{"formula": "ordered HgS₀.₅Se₀.₅", "sg": "Cm, no. 8", "case": "biaxially strained by +2.4% in the (010) plane, cell otherwise fixed", "xc": "PET-OMAD-S (machine-learned potential)", "E_strained − E_unstrained [meV per atom]": 10.93, "mean in-plane stress σ_∥ (positive = tensile) [GPa]": 2.553}
{"formula": "C5 Si3 Ta2", "sg": "R3m, no. 160", "xc": "MACE-MPA-0 (machine-learned potential)", "C11 [GPa]": 211.5, "C12 [GPa]": 217.1, "C13 [GPa]": 126.7, "C33 [GPa]": 342.1, "C44 [GPa]": -820.8}
{"formula": "normal spinel magnesium orthotitanate", "xc": "PBEsol", "ρ_calc [g/cm^3]": 3.623, "mean nearest-neighbour (NN) spacing [angstrom]": 1.907, "unit-cell edge length a [angstrom]": 8.379, "mean distance between the magnesium site and the 6 closest atoms [angstrom]": 2.082, "measured": "density 3.53 g/cm³ (298 K), a = 8.44 Å (spinel, ambient conditions)"}
{"formula": "Ti2GeO6", "sg": "C222", "case": "+1.2% uniaxial strain along [100]", "xc": "HSEsol", "calculated electronic band gap [eV]": 5.40}
{"formula": "Cu2Ag5In3", "sg": "Pm", "case": "at 3 GPa", "xc": "PBE", "atomic volume [Å³/atom]": 18.4}
{"formula": "fluorite-type nickel disilicide", "case": "biaxially strained by +3% in the (001) plane, cell otherwise fixed", "xc": "PBE", "remark": "without LO-TO splitting", "highest optical phonon frequency at Γ [cm^-1]": 295}
{"formula": "rutile germanium dioxide", "xc": "PBEsol", "atomic volume [Å³/atom]": 9.4, "measured": "volume 9.26 Å³/atom (diffraction)"}
{"formula": "Sr3SnTi2O9", "sg": "P-3m1", "xc": "LDA", "E_form [eV/atom]": -3.23}